Calculated properties

Task: estimate the MACE-MPA-0 (machine-learned potential) result for Cr1 La1 Si1 (space group No. 129).
Answer: average volume per atom 21.0 Å³ per atom

Q: What does DFT (r2SCAN) give for As3 In7 P2 Sb2 (space group No. 160) (uniaxially strained by +0.5% along [0001])?
A: The average volume per atom is 29.6 Å³ per atom.

Q: What does DFT-PBEsol give for D019 Fe3Ge (space group No. 194)?
A: The average volume per atom is 11.5 Å³ per atom.
When it is measured, the volume is 12.21 Å³/atom (diffraction).

Q: What does DFT (r2SCAN) give for LaB6 (space group Pm-3m)?
A: The average volume per atom is 10.2 Å³ per atom.
When it is measured, the volume is 10.26 Å³/atom (diffraction).

Q: What does MACE-MPA-0+D3(BJ) (machine-learned potential) give for Ge4 P4 Ru1 (space group No. 1)?
A: The average volume per atom is 18.0 Å³ per atom.

Q: What does DFT-PBEsol give for Cd1 Cu2 Ge1 Te4 (space group No. 121) (-1.2% equibiaxial strain in (001))?
A: The average volume per atom is 27.6 Å³ per atom.

Task: estimate the DFT (r2SCAN) result for Cr4 La1 Se8 (space group No. 166) (ferromagnetic (10-10) planes stacked antiferromagnetically).
Answer: average volume per atom 24.3 Å³ per atom

Task: estimate the rVV10 result for Fe1 N1 Ti1 (space group No. 129) (parallel spin configuration).
Answer: average volume per atom 10.6 Å³ per atom

Task: estimate the rMS-RPBEl result for Lu1 Sc1 Si1 (space group No. 139) (-1% equibiaxial strain in (001)).
Answer: average volume per atom 21.6 Å³ per atom

Task: estimate the hybrid DFT (HSE06) result for Ca1 O3 Zr1 (space group No. 140).
Answer: average volume per atom 13.2 Å³ per atom
Measurements on Ca1 O3 Zr1 (Pm-3m) find a volume of 12.99 Å³/atom (diffraction).

Q: What does DFT (r2SCAN) give for A15 V3Pt (space group No. 223) (under 1.5 GPa pressure)?
A: The average volume per atom is 13.6 Å³ per atom.
When V3Pt (Pm-3n) at ambient pressure is measured, the volume is 13.95 Å³/atom (diffraction).

Task: estimate the rev-vdW-DF2 result for SnZrSe2Te2 (space group Cm) (-1.2% biaxial strain in the (100) plane).
Answer: average volume per atom 29.0 Å³ per atom

Task: estimate the DFT (r2SCAN) result for PbGe3Te4 (space group R3m) (at 2 GPa).
Answer: average volume per atom 29.0 Å³ per atom

Task: estimate the SevenNet-0 (machine-learned potential) result for Co1 Cu3 Ni1 (space group No. 44) (under 10 GPa pressure).
Answer: average volume per atom 10.8 Å³ per atom

Task: estimate the SevenNet-0 (machine-learned potential) result for Ag3 Pt2 Y3 (space group No. 189).
Answer: average volume per atom 22.5 Å³ per atom

Q: What does DFT (r2SCAN) give for Mo1 Ti2 Zn2 Zr1 (space group No. 65) (uniaxially strained by +3% along [001])?
A: The average volume per atom is 16.6 Å³ per atom.

Q: What does hybrid DFT (HSE06) give for Br6 Pd1 Sr1 (space group No. 148)?
A: The average volume per atom is 31.2 Å³ per atom.

Q: What does WC give for Pb1 S1 (space group No. 160)?
A: The average volume per atom is 31.1 Å³ per atom.
Measurements on Pb1 S1 (Fm-3m) find a volume of 25.86 Å³/atom (120 K, diffraction).

Q: What does DFT (r2SCAN) give for Co1 Ir1 Zr1 (space group No. 74) (-1.5% equibiaxial strain in (010))?
A: The average volume per atom is 14.8 Å³ per atom.

Q: What does EAM (force field) give for Co2 Cu3 Pt2 (space group No. 12) (+0.75% equibiaxial strain in (001))?
A: The average volume per atom is 12.2 Å³ per atom.

Task: estimate the PET-OMAD-S (machine-learned potential) result for LaAgTiO4 (space group P4/nmm) (at 12 GPa).
Answer: average volume per atom 12.2 Å³ per atom
In the lab, LaAgTiO4 (P4/nmm) at ambient pressure shows a volume of 13.31 Å³/atom (diffraction).

Q: What does DFT (r2SCAN) give for Cd3 Mg2 S6 Zn1 (space group No. 10) (uniaxially strained by -1% along [001])?
A: The average volume per atom is 19.1 Å³ per atom.

Q: What does rVV10 give for C46H26Br6N8O12 (space group P-1) (at 1.5 GPa)?
A: The average volume per atom is 10.5 Å³ per atom.

Task: estimate the mBEEF result for Br2 O2 Se1 (space group No. 123).
Answer: average volume per atom 22.0 Å³ per atom